Simulation summary

Q: What does HSE06 hybrid DFT give for La₉AlSn₂ (P4/mmm, tetragonal)?
A: The density of states within about 0.4 eV of the Fermi energy is 0.990 states/eV per atom.

Task: estimate the vdW-DF result for the (010) La₃Ag₃In surface (P1̄, triclinic) (11.2 Å thick).
Answer: work function φ 2.1 eV

Q: What does DFT (PBEsol) give for a film, in (100) orientation, of Ni₅Ge (approximately 11 Å thick, with Pt on the outermost Ni sites)?
A: The average nearest-neighbor distance is 2.430 Å, the vertical distance between the top and bottom atoms is 10.33 Å and the d_NN between a substituted site and the rest of the film is 2.514 Å.

Task: estimate the DFT (PBEsol) result for the (112̄0) Ir₃Co₄ surface (R3m, rhombohedral) (3.9 Å thick).
Answer: surface energy 3.0 J/m²

Q: What does r2SCAN+rVV10 give for Mn replacing Si (Mn_Si) in Mg₂SiO₄ (P3̄m1, trigonal) (1/6 substitution)?
A: The total magnetization of the cell is 3 μB and the largest local spin magnetic moment μ_spin is 2.414 μB.

Q: What does rev-vdW-DF2 give for BiInSb₂Te₆ (Pm, monoclinic)?
A: The volume is 33 Å³ per atom.

Task: estimate the HSE06 hybrid DFT result for Ta₃WC₃ (R3m, rhombohedral).
Answer: density of states within about 0.4 eV of the Fermi energy 0.347 states/eV per atom

Q: What does DFT-LDA give for a neutral Y monovacancy (V_Y) in YSc₄AlN₆ (Pmm2, orthorhombic) (supercell of 48 atoms) (remark: doubtful)?
A: The total magnetization of the cell is 0.003 μB and the largest local spin magnetic moment μ_spin is 0.001 μB.

Q: What does DFT (PBEsol) give for the (110) TiRu₂Ni₃Al₄ surface (P4mm, tetragonal) (8.4 Å thick)?
A: The calculated band gap is 0.0 eV.

Task: estimate the r2SCAN meta-GGA result for neutral antisite Ru on the P sublattice (Ru_P) in Ru₃P₂ (P3̄m1, trigonal) (P-rich limit, 30-atom supercell).
Answer: defect formation energy 4.9 eV

Q: What does DFT (PBEsol) give for the (110) surface of Ba8Pt3Pd2 (C2/m) (22.9 Å film)?
A: The density of states within about 0.2 eV of the Fermi energy is 0.503 states/eV per atom.

Task: estimate the DFT-LDA result for the (100) SrPt₂SnAs surface (P2₁/m, monoclinic) (9.1 Å thick) (remark: doubtful: it includes the strain energy of another functional's geometry).
Answer: surface energy 1.0 J/m²

Q: What does r2SCAN meta-GGA give for the (110) surface of Cd3HgS4 (Pmn21) (10.8 Å film)?
A: The electron affinity χ is 4.3 eV.

Q: What does HSE12 give for TiCoAl₄ (Amm2, orthorhombic)?
A: The calculated band gap is 0.0 eV.

Task: estimate the PET-OMat-S (machine-learned potential) result for Ru replacing Co (Ru_Co) in Sc₄CoAl₃ (P4/mmm, tetragonal) (1/4 substitution) (remark: doubtful: it relaxed to a cell whose proportions differ from the given one's by over 8%).
Answer: energy of substitution -0.5 eV

Task: estimate the DFT (PBEsol) result for the (112̄0) GaBN₂ surface (P3m1, trigonal) (5.7 Å thick).
Answer: electron affinity χ 3.3 eV

Task: estimate the r2SCAN meta-GGA result for α-ThCl₄.
Answer: volume 27 Å³ per atom
Measurements on ThCl4 (I41/amd) find a volume of 26.98 Å³/atom (diffraction).

Task: estimate the optPBE-vdW result for HgZn₂STeSe (Cm, monoclinic).
Answer: calculated band gap 0.0 eV

Q: What does HSE06 hybrid DFT give for Y2Zr2O7 (C2/m)?
A: The shortest interatomic distance is 1.947 Å.

Task: estimate the r2SCAN+SOC result for neutral antisite Sc on the Pd sublattice (Sc_Pd) in Sc₂PdAg (Fm3̄m, cubic) (supercell of 32 atoms).
Answer: density of states within about 0.4 eV of the Fermi energy 0.800 states/eV per atom

Q: What does DFT (PBEsol) give for a neutral Ne interstitial in ZrWO4 (I41/amd) (24-atom cell, from the pure elements)?
A: The defect formation energy is 3.6 eV.

Task: estimate the HSEsol+SOC result for a two-dimensional (2D) nanosheet of Hf₂ZrS₃Se₃ (P31m, trigonal) (2L) (remark: doubtful).
Answer: electron affinity χ 5.0 eV

Q: What does HSE06 hybrid DFT give for Hf₂B₃ (Cmcm, orthorhombic)?
A: The calculated band gap is 0.0 eV.

Q: What does r2SCAN+SOC give for Hf₆PtAl₂ (P6̄2m, hexagonal)?
A: The density of states within about 0.4 eV of the Fermi energy is 0.767 states/eV per atom.